Computed values

CrCuS2 (11-20) surface [R3m], 3.5-Å-thick slab
functional: PBE
maximum site-projected spin moment: 2.756 Bohr magnetons

MgSn (100) surface [Pmmn], 8.9-Å-thick slab
functional: LDA
avg. NN distance rNN: 2.919 Å
vertical distance between the film's topmost and bottommost nuclei: 6.939 Å
shortest interatomic distance: 2.863 Å

gamma-TiCu [P4/nmm], (001) surface, 17.5 Å film
functional: PBE
electronic density of states near the Fermi level (within about 0.2 eV): 0.932 states/eV per atom

Ta2NbVO10 [Pm], N substituting for O (site 2 of 10), 10% N
functional: PBE
remark: doubtful: the moment doesn't fit the electron count, so bands are partly filled on this k-mesh
total spin magnetic moment of the cell: 0.898 Bohr magnetons
maximum site-projected spin moment: 0.526 Bohr magnetons

Al2SSe [R3m], free-standing 2D crystal, 3L
functional: LDA
cleaving energy: 0.13 J m-2

CsK3Se5S [P1]
functional: HSE06
remark: doubtful: it includes the strain energy of another functional's geometry
alloy formation enthalpy from the Cm parent compounds CsK3Se6 and CsK3S6: 3.170 meV atom⁻¹

PdAu [R-3m], (10-10) surface, 6.5 Å film
functional: SevenNet-0 (machine-learned potential)
surface energy per unit area: 1.15 J m-2

Pb5S3Se2 (11-20) surface [R-3m], 8.5-Å-thick slab
functional: PBEsol
ionization potential: 4.65 eV

C2TaV (110) surface [P4/mmm], 4.3-Å-thick slab
functional: LDA
work function Φ: 3.81 eV

AsNa2SbZn2 [P4mm]
functional: PBEsol
volume: 21.9 Å^3/atom

KNaBr2F8 [I422], neutral Br interstitial, 24-atom cell
functional: PBE
total spin magnetic moment of the cell: 1 Bohr magnetons
maximum site-projected spin moment: 0.338 Bohr magnetons

Ba2RuTaO6 [Fm-3m], Mo substituting for Ta, 1 in 4
functional: PBEsol
electronic density of states near the Fermi level (within about 0.4 eV): 0.283 states/eV per atom
spin polarization near the Fermi level: -45.67 %
total spin magnetic moment of the cell: 2.886 Bohr magnetons
maximum site-projected spin moment: 0.697 Bohr magnetons

BiSbSeTe2 [P-1], Cl substituting for Se, 1 in 6
functional: PBE
cell length a: 4.339 Å
unit-cell edge length b: 7.563 Å
c: 10.86 Å
average distance from the dopant site to its 3 nearest neighbors: 2.978 Å
per-atom volume change ΔV/V0: 0.083 %

Mo2NbS8W [Pmm2], Bi substituting for S (next to 1 Mo and 2 Nb), substituted fraction x = 1/16
functional: r2SCAN+rVV10
electronic density of states near the Fermi level (within about 0.4 eV): 0.227 states/eV per atom

NiAs-type MgTe (10-10) surface [P6_3/mmc], 7.3-Å-thick slab
functional: LDA
EA: 4.29 eV

ilmenite-type MnNiO3 (0001) surface [R-3], 4.6-Å-thick slab
functional: PBEsol
remark: not the ground state; doubtful
maximum site-projected spin moment: 2.752 Bohr magnetons

AuIn2 (110) surface [Fm-3m], 11.5-Å-thick slab
functional: PBEsol
remark: doubtful
electronic density of states near the Fermi level (within about 0.2 eV): 0.396 states/eV per atom

BrCl5CsRbTl2 [Imm2]
functional: MACE-MPA-0 (machine-learned potential)
heat of formation: -1.40 eV atom⁻¹

AsIn2P (11-20) surface [P3m1], 8.4-Å-thick slab
functional: optB88-vdW
surface energy per unit area: 0.59 J m-2

Al9Nb2Ti [C2/m], neutral Ti-on-Nb antisite defect, 24-atom supercell
functional: LDA
electronic density of states near the Fermi level (within about 0.4 eV): 0.318 states/eV per atom

MgO2Zn [P4/mmm]
functional: HSE06
calculated Eg^dir: 4.327 eV
measured: MgO2Zn (alloy, P63mc): band gap = 4.5 eV (film)

BiAlS3 [P3m1], sheet, 2 layers
functional: PBE+D3(BJ)
calculated Eg: 0.34 eV

NaCl-type SbTh (001) surface, 18.9-Å-thick slab
functional: r2SCAN
work function Φ: 3.39 eV

CdMoO6Te [P-42_1m], free-standing 2D crystal, 2L
functional: HSE06@PBE
calculated Eg: 4.53 eV
measured: bulk CdMoO6Te (tetragonal, P-421m): band gap = 3.59 eV

NbO8TaY2 [P1]
functional: MACE-MPA-0 (machine-learned potential)
modulus of rigidity (Hill average): 70.84 GPa
Young's modulus (Voigt–Reuss–Hill average): 182.8 GPa
frequency of the highest optical mode at Γ in the computed cell: 742.9 cm⁻¹
alloy formation enthalpy from the P21 parent compounds YNbO4 and YTaO4: -0.132 meV atom⁻¹
VRH Poisson's ratio: 0.290
longitudinal wave velocity of the polycrystalline aggregate: 6.085 km s⁻¹

AlGa2InP4 (010) surface [Cm], 3.9-Å-thick slab
functional: r2SCAN
EA: 3.69 eV

AsClLuTl [R3m]
functional: SevenNet-0+D3(BJ) (machine-learned potential)
lowest q = 0 optical phonon frequency ν_opt (minus sign if imaginary): 45.63 cm⁻¹

O4TiZr (100) surface [Pmma], 9.7-Å-thick slab
functional: HSE06
ionization potential: 7.41 eV

pyrite IrO2 (110) surface, 3.4-Å-thick slab
functional: r2SCAN+D3(BJ)-ATM
EA: 5.02 eV

GaInS3 [R-3]
functional: r2SCAN
electron effective mass: 0.11 m_0

delta′-NTi2, Cl substituting for N, substituted fraction x = 1/10
functional: r2SCAN
remark: doubtful: it includes the strain energy of another functional's geometry
energy of substitution: 4.43 eV

Ta2NbSi6 [C222], (001) surface, 19.7 Å film
functional: r2SCAN
avg. NN distance rNN: 2.576 Å
vertical distance between the film's topmost and bottommost nuclei: 17.68 Å
shortest interatomic distance: 2.529 Å